Calculated properties

According to DFT (r2SCAN), w-BN (P6<sub>3</sub>mc, hexagonal) ((10-10) biaxial strain, ε = -2.4%) has a volume per atom of 6 Å^3/atom. In experiments on unstrained BN (F-43m), the volume is 5.91 Å³/atom (diffraction).
At the DFT (PBE) level, HfV<sub>3</sub>N<sub>4</sub> (P4/mmm, tetragonal) shows a volume per atom of 10 Å^3/atom.
According to CHGNet 0.3.0 (machine-learned potential), tetragonal CsO<sub>2</sub> (I4/mmm, tetragonal) has a volume per atom of 26 Å^3/atom. Experiment gives CsO2 (I4/mmm) a volume of 24.55 Å³/atom (diffraction).
According to DFT (PBE), LaRhGa<sub>3</sub> (I4mm, tetragonal) has a volume per atom of 20 Å^3/atom.
At the GFN1-xTB (tight binding) level, omega-Ti ((0001) biaxial strain, ε = -0.5%) shows a volume per atom of 18 Å^3/atom. As measured, unstrained Ti (P63/mmc) has a volume of 17.66 Å³/atom (diffraction).
At the PET-OMAD-S (machine-learned potential) level, Al<sub>3</sub>P<sub>2</sub>As (P3m1, trigonal) shows a volume per atom of 21 Å^3/atom.
According to WC, beta-Li<sub>3</sub>N (P6<sub>3</sub>/mmc, hexagonal) (-1.5% [1-100] uniaxial strain) has a volume per atom of 9 Å^3/atom. When unstrained Li3N (P6/mmm) is measured, the volume is 11.36 Å³/atom (diffraction).
According to PET-MAD-S 1.6 (machine-learned potential), rock-salt BaSe (Fm-3m) has a volume per atom of 37 Å^3/atom. In experiments on it, the volume is 35.94 Å³/atom (diffraction).